Formula & Space group & System & Theory & Result & expt. \\
\hline
CsCl-type ZrRu & - & - & r2SCAN meta-GGA & a-axis lattice constant 3.259 Å; mass per unit volume 9.223 g/cm^3; mean nearest-neighbor separation 2.823 Å; average distance between Zr and its 8 nearest neighbours 2.823 Å & a = 3.253 Å (diffraction) \\
GaAlAsSb & Pmc2$_1$ & - & r2SCAN meta-GGA & a-axis lattice constant 4.173 Å; unit-cell edge length b 7.218 Å; c 6.876 Å; mass per unit volume 4.705 g/cm^3; mean nearest-neighbor separation 2.516 Å & - \\
Pt$_6$SnPb$_5$ & R32 & - & r2SCAN meta-GGA & a-axis lattice constant 7.430 Å; c 16.54 Å; mass per unit volume 14.65 g/cm^3; mean nearest-neighbor separation 2.771 Å; shortest Pb–X distance (X in the first shell) 2.785 Å; distance from Pb to its farthest first-shell neighbor 2.913 Å & - \\
NbGa$_3$ & I4/mmm & - & r2SCAN meta-GGA & a-axis lattice constant 3.791 Å; c 8.721 Å; mass per unit volume 8.004 g/cm^3; mean nearest-neighbor separation 2.681 Å; shortest Ga–X distance (X in the first shell) 2.681 Å; distance from Ga to its farthest first-shell neighbor 2.889 Å & a = 3.793, c = 8.705 Å (293 K, diffraction) \\
LiMgN & Pnma & - & r2SCAN meta-GGA & a-axis lattice constant 7.128 Å; unit-cell edge length b 3.476 Å; c 4.982 Å; mass per unit volume 2.435 g/cm^3; mean nearest-neighbor separation 2.099 Å & a = 7.159, b = 3.507, c = 5.014 Å (powder, on the paper's own axes); LiMgN (antifluorite type): density 2.41 g/cm³ \\
YRh$_4$CuGa$_2$ & P4/mmm & - & r2SCAN meta-GGA & a-axis lattice constant 4.344 Å; c 6.231 Å; mass per unit volume 9.936 g/cm^3; mean nearest-neighbor separation 2.634 Å & - \\
In$_2$TeSe & P$\bar{6}$m2 & - & HSE06+D3 & a-axis lattice constant 4.178 Å; c 17.53 Å; mass per unit volume 5.466 g/cm^3; mean nearest-neighbor separation 2.736 Å & - \\
Sr$_3$Sc$_2$O$_5$Te & P4/mmm & - & HSE06 hybrid DFT & a-axis lattice constant 4.130 Å; c 11.20 Å; mass per unit volume 4.873 g/cm^3; mean nearest-neighbor separation 2.338 Å & - \\
Ga$_5$PAs$_4$ & I$\bar{4}$m2 & +0.8% isotropic strain within the (001) plane & HSE06 hybrid DFT & a-axis lattice constant 4.019 Å; c 28.00 Å; mass per unit volume 4.988 g/cm^3; mean nearest-neighbor separation 2.444 Å; shortest Ga–X distance (X in the first shell) 2.406 Å; distance from Ga to its farthest first-shell neighbor 2.461 Å & - \\
ZrNb$_3$O$_6$ & R$\bar{3}$ & - & r2SCAN meta-GGA & a-axis lattice constant 8.179 Å; c 14.56 Å; mass per unit volume 5.504 g/cm^3; mean nearest-neighbor separation 2.052 Å; average distance between Nb and its 5 nearest neighbours 2.137 Å & - \\
baddeleyite-type HfO$_2$ & - & at 4 GPa & r2SCAN meta-GGA & a-axis lattice constant 5.047 Å; unit-cell edge length b 5.157 Å; c 5.202 Å; mass per unit volume 10.46 g/cm^3; mean nearest-neighbor separation 2.058 Å; shortest Hf–X distance (X in the first shell) 2.029 Å & HfO2 (P21/c): a = 5.116, b = 5.172, c = 5.295 Å (on the paper's own axes); HfO2 (monoclinic, baddeleyite type, P21/c) at ambient pressure: density 10.108 g/cm³ (298 K, X-ray density) \\
BaSr$_3$Mg$_2$As$_4$ & Cm & - & r2SCAN meta-GGA & a-axis lattice constant 16.71 Å; unit-cell edge length b 4.467 Å; c 8.010 Å; mass per unit volume 4.157 g/cm^3; mean nearest-neighbor separation 2.869 Å; β (conventional cell) 90.72 ° & - \\
ZrNb$_2$CN$_2$ & Imm2 & - & r2SCAN meta-GGA & a-axis lattice constant 3.179 Å; unit-cell edge length b 4.452 Å; c 9.682 Å; mass per unit volume 7.684 g/cm^3; mean nearest-neighbor separation 2.210 Å & - \\
Cs$_2$CdS$_2$ & Ibam & +0.8% isotropic strain within the (010) plane & r2SCAN meta-GGA & a-axis lattice constant 7.489 Å; unit-cell edge length b 13.95 Å; c 6.820 Å; mass per unit volume 4.122 g/cm^3; mean nearest-neighbor separation 2.972 Å; shortest Cs–X distance (X in the first shell) 3.545 Å & - \\
NbRuIr$_2$ & P4/mmm & - & r2SCAN meta-GGA & a-axis lattice constant 3.881 Å; c 3.905 Å; mass per unit volume 16.33 g/cm^3; mean nearest-neighbor separation 2.744 Å & - \\
ZnTlAlSe$_3$Te & P1 & -0.5% isotropic strain within the (001) plane & HSE06 hybrid DFT & a-axis lattice constant 5.688 Å; unit-cell edge length b 5.713 Å; c 7.123 Å; mass per unit volume 5.625 g/cm^3; mean nearest-neighbor separation 2.490 Å; shortest Se–X distance (X in the first shell) 2.405 Å & - \\